First-principles data

Crystal & Symmetry & System & Functional & Remark & Result & experimental value \\
\hline
SiO2 & P6422 & - & SevenNet-l3i5+D3(BJ) (machine-learned potential) & - & volume 13.8 Å³ per atom & volume = 13.23 Å³/atom (diffraction) \\
hexagonal close-packed Ru & - & at a pressure of 4 GPa & rSCAN & - & volume 13.3 Å³ per atom & Ru (P63/mmc) at ambient pressure: volume = 13.57 Å³/atom (diffraction) \\
AlAuRu₃B₇ & Pm & biaxially strained by -2% in the (001) plane & PBEsol & - & volume 10.0 Å³ per atom & - \\
MoTi₂HfN₄ & P3m1 & at a pressure of 3 GPa & PBE & - & change in volume -1.048 % & - \\
TaPb₂ScO₆ & Amm2 & (001) plane strained biaxially by +2%, remaining dimensions unchanged & HSE03 & - & theoretical band gap 3.72 eV & - \\
NbNaO₃ & Pm3̄m & - & PBEsol & - & shear modulus (Hill average) 108.4 GPa; Young's modulus (Hill average) 274.3 GPa; elastic constant C11 436.0 GPa; elastic constant C12 73.37 GPa; elastic constant C44 75.84 GPa & - \\
SnRuSr₂O₆ & C2/m & - & MACE-MPA-0 (machine-learned potential) & - & shear modulus (Hill average) 46.67 GPa; Young's modulus (Hill average) 126.1 GPa; Poisson's ratio (Hill average) 0.351; longitudinal speed of sound in a polycrystal 5.749 km/s; transverse speed of sound in a polycrystal 2.756 km/s; elastic Debye temperature 389.7 K & - \\
TiSi₂O₆ & C222 & uniaxially strained by -2.4% along [010] & PET-OMat-S (machine-learned potential) & - & energy relative to the unstrained cell 2.294 meV/atom; uniaxial stress, positive in tension -1.858 GPa & - \\
SnTiBa₂O₆ & P4/mmm & biaxially strained by +0.75% in the (001) plane & HSE06 & - & theoretical smallest direct gap 3.911 eV & - \\
t-Te & - & uniaxially strained by -2% along [11̄00] & PBE+D3(BJ) & - & energy relative to the unstrained cell 1.386 meV/atom; uniaxial stress, positive in tension -0.695 GPa & - \\
Cs2Te3 & Cmc21 & +0.75% shear strain between [100] and [010] & PET-OMAD-S (machine-learned potential) & - & energy relative to the unstrained cell 0.054 meV/atom; shear stress 0.053 GPa & - \\
Hf₂SnSrO₆ & P4/mmm & - & SevenNet-l3i5 (machine-learned potential) & without LO-TO splitting & highest zone-center phonon frequency 729 cm⁻¹ & - \\
Sn₂Zn₃Ni₃ & Pmm2 & uniaxially strained by +1% along [001] & PBE & - & density of states within about 0.2 eV of the Fermi level 0.447 states/eV per atom; energy relative to the unstrained cell 0.063 meV/atom; uniaxial stress, positive in tension 0.244 GPa & - \\
ordered In₀.₅Ga₀.₅Se & Pm & - & PBE+D3(BJ) & - & volume 26.7 Å³ per atom & - \\
ordered IrPtGe₀.₅Si₁.₅ & Pm & biaxially strained by +1% in the (001) plane & PET-OMat-S (machine-learned potential) & - & volume 15.4 Å³ per atom & - \\
InRh₃Fe₂ & P3̄m1 & biaxially strained by +1% in the (112̄0) plane & PBE+SOC & - & density of states within about 0.2 eV of the Fermi level 0.979 states/eV per atom; largest spin moment on one atom 3.193 μB & - \\
Pb2CaI6 & P3m1 & - & HSE06@PBE & - & theoretical band gap 2.98 eV & - \\
4H-ZnS & P6₃mc & (0001) plane strained biaxially by -2.25%, remaining dimensions unchanged & PBE & - & energy relative to the unstrained cell 12.56 meV/atom; mean in-plane stress, positive in tension -4.227 GPa & - \\
cubic perovskite SrTaO3 & Pm-3m & - & PBE & - & bulk modulus 183 GPa & - \\
Rb₄HCl₃ & P4/mmm & biaxially strained by -1.5% in the (100) plane & PBEsol & - & lattice constant c 12.63 Å; density 2.839 g/cm³; mean distance to the nearest neighbour 3.110 Å; shortest distance from H to its first shell of neighbours 3.027 Å; longest distance from H to its first shell of neighbours 3.225 Å; strain normal to the (100) plane 1.219 % & - \\
rock-salt ZrN & Fm-3m & +2% biaxial strain in the (001) plane & vdW-DF-cx & - & volume 12.3 Å³ per atom & unstrained ZrN (Fm-3m): volume = 11.99 Å³/atom (diffraction) \\
α-Mg₃Sb₂ & - & - & r²SCAN & - & formation energy -0.49 eV per atom & formation enthalpy = -71.7 kcal/mol, or -0.622 eV/atom (298 K) \\
ordered PbGe₀.₂₅Sn₀.₇₅ & Cm & - & WC & - & density of states within about 0.2 eV of the Fermi level 0.203 states/eV per atom & - \\
Zr2Ti2VN5 & R-3m & +1.6% biaxial strain in the (0001) plane, other dimensions held & r2SCAN+rVV10 & - & theoretical band gap 0.00 eV & - \\